DFT results

compound	symmetry	theory	atomic volume [Å3/atom]	experiment
strontium zinc telluride (SrZnTe2)	I-42d, no. 122	HSE06+D3	30.6	-
lithium indium gallium telluride (Li8InGa7Te16)	P-4, no. 81	r²SCAN+rVV10	29.9	-
Hf-Ga compound HfGa	P4/mmm, no. 123	r²SCAN	18.1	HfGa (Pbcm): volume = 18.35 Å³/atom (diffraction)
BeBaSiSe4	Ama2, no. 40	r²SCAN	27.2	-
SnSr2BaSeS3	Cm, no. 8	r²SCAN+rVV10	29.1	-
copper tantalum niobium oxide (Cu2Ta3NbO11)	Cc, no. 9	r²SCAN+U	12.3	-
Cs2BiVO6	P212121, no. 19	r²SCAN	21.4	-
BaGeAs2	I-42d, no. 122	HSE06+D3	26.7	-
Ti-Fe-Zn-Sn compound Ti3Fe5ZnSn3	P3m1, no. 156	r²SCAN+rVV10	14.5	-
BiTe2	C2/m	r²SCAN+rVV10	35.0	-
Li-La-Mg compound LiLaMg2	Fm-3m, no. 225	r²SCAN	26.7	-
indium oxide	C2/m, no. 12	r²SCAN	13.2	In2O3 (R-3c): volume = 12.61 Å³/atom (diffraction)
scheelite-type bismuth arsenate	-	r²SCAN+rVV10	12.6	volume = 12.58 Å³/atom (diffraction)
V-W compound VW3	Pm-3n, no. 223	r²SCAN	15.4	-
cesium iron aluminum hydride (CsFeAlH6)	C2/m, no. 12	r²SCAN+rVV10	13.9	-
NaGeB3	Pnnm, no. 58	r²SCAN	12.3	-
Hf3NH2	R-3m, no. 166	PBEsol	11.9	-
Cu2AgPSe4	Pmn21, no. 31	r²SCAN	21.8	-
AlN	Pbam	r²SCAN	10.5	AlN (P63mc): volume = 10.43 Å³/atom (diffraction)
AgSbTe	C2/m	r²SCAN+rVV10	27.9	-
beryllium chromium oxide (Be19CrO20)	P-3m1, no. 164	r²SCAN+U	7.0	-
W-Re-Ir-Al compound WRe3Ir2Al4	P4mm, no. 99	r²SCAN	14.1	-
thallium vanadium oxide (TlV3O8)	P21/m, no. 11	r²SCAN+U	13.7	volume = 13.55 Å³/atom (diffraction)
Ga2InAgAs2S2	Pmc21, no. 26	HSE06	23.8	-